At the HISS level, P substituting for N in Hf3ZrN (Pm-3m) (1 in 8) shows a near-Fermi-level density of states (DOS, window half-width ≈ 0.4 eV) of 0.639 states/eV per atom.
According to GGA-PBEsol, Ti substituting for V in V3Ni (Pm-3n) (1 in 24) has a near-Fermi-level density of states (DOS, window half-width ≈ 0.4 eV) of 1.286 states/eV per atom.
According to MS0, a neutral vacant tungsten site (Va_W) in cubic V2W (Fd-3m) (24-atom cell) has a near-Fermi-level density of states (DOS, window half-width ≈ 0.4 eV) of 0.893 states/eV per atom.
According to r²SCAN, a cadmium-on-aluminum substitution (Cd_Al) in hexagonal NbNi2Al (P6_3/mmc) (1 in 8) (remark: doubtful: the average over energy may be far from the value at the Fermi level itself, and can even change the other way) has a near-Fermi-level density of states (DOS, window half-width ≈ 0.4 eV) of 0.537 states/eV per atom.
According to r2SCAN+D3(BJ), Al substituting for Pt in LaPtAs (P63/mmc) (1 in 8) has a near-Fermi-level density of states (DOS, window half-width ≈ 0.4 eV) of 0.457 states/eV per atom.
According to rev-vdW-DF2, a tellurium-on-sulfur substitution (Te_S) (site 7 of 7) in trigonal W3ReS7Se (P3m1) (1 in 21) has a near-Fermi-level density of states (DOS, window half-width ≈ 0.4 eV) of 0.220 states/eV per atom.
At the GGA-PBEsol level, a neutral vacant zirconium site (Va_Zr) (next to 6 N) in trigonal Zr8Ge2C3N3 (P-3m1) (48-atom cell) shows a near-Fermi-level density of states (DOS, window half-width ≈ 0.4 eV) of 0.281 states/eV per atom.
According to LDA, a lead-on-zirconium substitution (Pb_Zr) in CdI2-type zirconium ditelluride (1 in 9) has a near-Fermi-level density of states (DOS, window half-width ≈ 0.4 eV) of 0.381 states/eV per atom.
At the GGA-PBEsol level, a neutral vacant germanium site (Va_Ge) (site 1 of 3) in tetragonal Sr2PtNi3Ge4 (P-4m2) (30-atom cell) shows a near-Fermi-level density of states (DOS, window half-width ≈ 0.4 eV) of 0.644 states/eV per atom.
At the HSE level, trigonal IrPt2 (P-3m1) shows a near-Fermi-level density of states (DOS, window half-width ≈ 0.4 eV) of 1.023 states/eV per atom.
According to GGA-PBEsol, C15 GdNi2 has a near-Fermi-level density of states (DOS, window half-width ≈ 0.4 eV) of 0.699 states/eV per atom, a spin polarisation near the Fermi level of -2.79 % and a maximum site-projected spin moment of 6.984 μB.
According to OFR2, a neutral vacant gold site (Va_Au) in tetragonal BaPd2Au4 (I4/mmm) (28-atom cell) has a near-Fermi-level density of states (DOS, window half-width ≈ 0.4 eV) of 0.426 states/eV per atom.
At the LAK level, hexagonal Au2Sn3 (P6_3/mmc) (remark: doubtful) shows a near-Fermi-level density of states (DOS, window half-width ≈ 0.4 eV) of 0.359 states/eV per atom.
According to LAK, cubic Fe3Ge (Pm-3m) has a near-Fermi-level density of states (DOS, window half-width ≈ 0.4 eV) of 0.404 states/eV per atom, a spin polarisation near the Fermi level of -13.47 % and a maximum site-projected spin moment of 2.803 μB. When it is measured, the ordered moment is 2.2 μB (for Fe, by magnetisation measurements).
According to SG4, a tin-on-magnesium substitution (Sn_Mg) (next to 2 Ga, 8 Mg and 2 Zn) in orthorhombic Mg6ZnGa (Fmmm) (1 in 24) has a near-Fermi-level density of states (DOS, window half-width ≈ 0.4 eV) of 0.392 states/eV per atom.
At the HSE level, neutral tungsten on the rhodium site (W_Rh) in orthorhombic WIr2Rh (Amm2) (32-atom cell) shows a near-Fermi-level density of states (DOS, window half-width ≈ 0.4 eV) of 0.431 states/eV per atom.
At the r²SCAN level, η-carbide-type Ti4Cu2O shows a near-Fermi-level density of states (DOS, window half-width ≈ 0.4 eV) of 0.625 states/eV per atom, a spin polarisation near the Fermi level of -21.10 % and a maximum site-projected spin moment of 0.420 μB.
At the r2SCAN+D3(BJ) level, Cd substituting for Mg (site 1 of 4) in Mg9In2Sn (P4/mmm) (1 in 36) shows a near-Fermi-level density of states (DOS, window half-width ≈ 0.4 eV) of 0.372 states/eV per atom.
At the r²SCAN level, orthorhombic ZrNbSi4 (F222) shows a near-Fermi-level density of states (DOS, window half-width ≈ 0.4 eV) of 0.239 states/eV per atom.
According to TM, cubic Ag7Cu (Fm-3m) has a near-Fermi-level density of states (DOS, window half-width ≈ 0.4 eV) of 0.280 states/eV per atom.
According to GGA-PBEsol, a phosphorus-on-sulfur substitution (P_S) (4-fold site) in rhombohedral Rh3S8 (R-3) (1 in 24) has a near-Fermi-level density of states (DOS, window half-width ≈ 0.4 eV) of 0.315 states/eV per atom.
At the r2SCAN+rVV10 level, neutral scandium on the aluminum site (Sc_Al) (6-fold site) in orthorhombic Sc3CoAl5 (Amm2) (36-atom cell) shows a near-Fermi-level density of states (DOS, window half-width ≈ 0.4 eV) of 0.505 states/eV per atom.
According to WC, cubic Mn2FeAl (Fm-3m) (remark: not the ground state) has a near-Fermi-level density of states (DOS, window half-width ≈ 0.4 eV) of 1.138 states/eV per atom, a spin polarisation near the Fermi level of 27.21 % and a maximum site-projected spin moment of 2.458 μB.
According to vdW-DF3-opt2, an arsenic-on-selenium substitution (As_Se) (site 3 of 4) in hexagonal TaSe2 (tantalum diselenide) (P-6m2) (1 in 24) has a near-Fermi-level density of states (DOS, window half-width ≈ 0.4 eV) of 0.680 states/eV per atom.